Computed values

compound, space group, case, theory, result, observed
tantalum diselenide, R-3m, constrained to the TaS2 lattice, PBE+D3(BJ), average distance from each atom to its closest neighbor 2.560 Å; mean distance between the selenium site and the 3 closest atoms 2.560 Å, -
SnTiC2, R-3m, -3.6% biaxial strain in the (0001) plane, revPBE, DOS near E_F (about ±0.2 eV) 0.258 states/eV per atom; mean Fermi velocity ⟨v_F⟩ 5.027 10⁵ m/s; E(ε) − E(0) 45.77 meV/atom; avg. in-plane stress (+ = tension) -17.51 GPa, -
Pb3ZrTi2O9 (lead zirconium titanium oxide), Pmm2, "(001) biaxial strain, ε = -1%", SevenNet-0+D3(BJ) (machine-learned potential), E(ε) − E(0) 1.142 meV/atom; avg. in-plane stress (+ = tension) -1.360 GPa, -
hcp Li, P63/mmc, +3.6% biaxial strain in the (11-20) plane, PBE+D3, atomic volume 20 Å^3/atom, "unstrained Li (P63/mmc): volume 21.34 Å³/atom (78 K, diffraction)"
lithium niobite, P6_3/mmc, P = 3 GPa, mBJ, directionally averaged hole effective mass (harmonic mean) 0.775 m_0, -
intermetallic SrMg2Bi2, P-3m1, -, SevenNet-l3i5 (machine-learned potential), bulk modulus K 32 GPa, -
lithium hexafluoroarsenate, R-3, "-3% [11-20] uniaxial strain, lateral dimensions fixed", PBEsol, "lowest zone-centre optic mode frequency (negative when imaginary) 93.02 cm⁻¹; relative permittivity ε_r (electronic contribution, averaged over directions) 2.092; directionally averaged long-wavelength refractive index 1.446", -
lithium bismuthate, R-3c, "(0001) biaxial strain, ε = -1%", PBE, unit-cell edge length a 5.398 Å; c lattice constant 14.58 Å; crystal density 7.145 g/cm3; average distance from each atom to its closest neighbor 1.946 Å; shortest center-to-vertex distance in the Bi coordination polyhedron 2.132 Å; distance from Bi to its farthest first-shell neighbor 2.132 Å, -
LiCo6P4 (lithium cobalt phosphide), P-6m2, "(11-20) biaxial strain, ε = -1%", PBE, DOS near E_F (about ±0.4 eV) 0.585 states/eV per atom; E(ε) − E(0) 2.716 meV/atom; avg. in-plane stress (+ = tension) -3.792 GPa, -
Li2SeO, P63mc, -, LDA, crystal density 3.627 g/cm3; average distance from each atom to its closest neighbor 2.102 Å; unit-cell edge length a 3.612 Å; c lattice constant 8.820 Å; average first-shell bond length around the Se site 1.935 Å, -
HfWN2 (hafnium tungsten nitride), P-3m1, -, revPBE, DOS(E_F) 0.182 states/eV per atom; mean Fermi velocity ⟨v_F⟩ 4.153 10⁵ m/s, -
ordered Sn0.25Si0.25Ge0.5, Cm, ordered Cm structure with 61% unlike-atom pairs, PBE, computed VBM–CBM gap 0.0 eV, -